| compound | symmetry | case | experimental value | theory | remark | result |
|---|---|---|---|---|---|---|
| BaGe7P12 | R-3 | - | band gap = 1.6 eV (powder, diffuse reflectance) | r²SCAN | - | theoretical band gap 1.28 eV |
| Zr5Bi | Cmmm, orthorhombic | - | - | r²SCAN | - | largest atomic moment 0.14 μB; magnetisation 0.03 T; size of the spin polarisation at Fermi level 7 %; lead of parallel spins over the best other order 4 meV per magnetic atom |
| MnFeAs | P-62m, hexagonal | - | MnFeAs (tetragonal, P4/nmm): ordered moment = 3.6 μB (for Mn, 290 K) | r²SCAN | - | largest atomic moment 3.74 μB; magnetisation 0.00 T; size of the spin polarisation at Fermi level 0.00 %; lead of parallel spins over the best other order -5 meV per magnetic atom |
| PrCrO4 | I41/amd, tetragonal | - | - | r²SCAN+U | 4f moments left out | largest atomic moment 0.79 μB; magnetisation 0.13 T; lead of parallel spins over the best other order 3.2 meV per magnetic atom |
| YScO3 | Pnma | - | - | evGW0 from r²SCAN | - | least direct gap by evGW0 7.56 eV |
| Fe3Co4 | I4/mmm | - | - | r²SCAN | - | net magnetic moment 2.28 μB/atom |
| Ti3FeAs2 | P-4m2, tetragonal | - | - | r²SCAN | - | formation energy -0.81 eV/atom |
| MgHfO3 | R3c, rhombohedral | - | - | QSGW with the vertex | - | band gap by QSGW with the vertex 8.15 eV; least direct gap by QSGW with the vertex 8.15 eV |
| Hf3BN2 | Immm, orthorhombic | - | - | r²SCAN | - | volume 12.3 Å³/atom |
| Na2HgGeSe4 | I-42m, tetragonal | (301) surface | - | r²SCAN | - | surface energy 0.30 J/m2 |
| Ba10Gd3Y2Cu15O35 | Pmmm, orthorhombic | - | - | r²SCAN | - | shear modulus 65 GPa; Young's modulus 167 GPa |
| BaPbMnS4 | Fdd2, orthorhombic | - | - | HSE06 | - | theoretical band gap 1.97 eV |
| Na2GeO3 | Cmc21, orthorhombic | - | volume = 13.83 Å³/atom (diffraction) | the RPA on the volume (on PBEsol's orbitals) | - | volume by the RPA 13.88 Å³ per atom |
| TiV5 | P-1, triclinic | (10-1) surface | - | PBEsol | - | surface energy 2.76 J/m2 |
| MgNi3H6 | R-3m | - | - | r²SCAN | the crystal is unstable | energy to give off H2 -0.46 eV per molecule |
| ZrNi2Al5 | I4/mmm | (114) surface, no spin | - | r²SCAN | - | work function 4.49 eV |
| NbNi | Cmcm, orthorhombic | (100) surface, spin-restricted | - | r²SCAN | - | work function 3.93 eV |
| SrYRh4 | F-43m, cubic | - | - | r²SCAN | - | volume 18.2 Å³/atom |
| orthorhombic MgSiN2 | Pna21, orthorhombic | - | bulk modulus = 184 GPa (powder) | a learned potential, Reuss's bound at 300 K, on a structure that the potential relaxed and DFT didn't | - | Reuss bulk modulus at 300 K by a learned potential 182.4 GPa |
| CuTaO3 | C2/m | - | CuTaO3 (R-3c): band gap = 2.23 eV (powder, diffuse reflectance) | HSE06 | - | theoretical least direct gap 2.92 eV; theoretical band gap with spin-orbit coupling 2.85 eV |
| K6MnTe4 | P63mc, hexagonal | - | - | HSE06 | - | theoretical band gap 2.54 eV |
| NbSbO5 | C2/c, monoclinic | - | - | r²SCAN | - | bulk modulus 203 GPa |
| Mg3Ru2 | P4132 | - | - | r²SCAN | - | energy given off on taking up N2 3.92 eV per molecule; mass that the first step takes up as N2 10.2 % |
| Al2SiSe | I-42d, tetragonal | - | - | r²SCAN+rVV10 | - | formation energy -0.35 eV/atom |
| AgMgGaSe3 | Cm | - | - | AMSET (on r²SCAN's bands) | - | mobility of electrons in the cell 358.1 cm²/(V s); mobility of holes in the cell 25.7 cm²/(V s) |
| SrZrO3 | Pnma | - | - | HSE06 | - | theoretical band gap 5.31 eV |
| ZrAsTe | Immm, orthorhombic | - | - | r²SCAN+D4 | - | volume 23.9 Å³/atom |
| K2SeO4 | Pnma | (001) surface | - | r²SCAN | - | ionization energy 5.83 eV |
| LiAlSeS | Pmm2, orthorhombic | - | - | r²SCAN+rVV10 | - | bulk modulus 50 GPa |
| Ti5Sn3 | P63/mcm, hexagonal | - | - | r²SCAN | - | shear modulus 54 GPa; Young's modulus 140 GPa |
| Fe6CoAl | P4/mmm, tetragonal | - | - | r²SCAN | - | bulk modulus 174 GPa |
| Fe5Rh3 | Im-3m, cubic | - | - | r²SCAN | - | formation energy -0.21 eV/atom |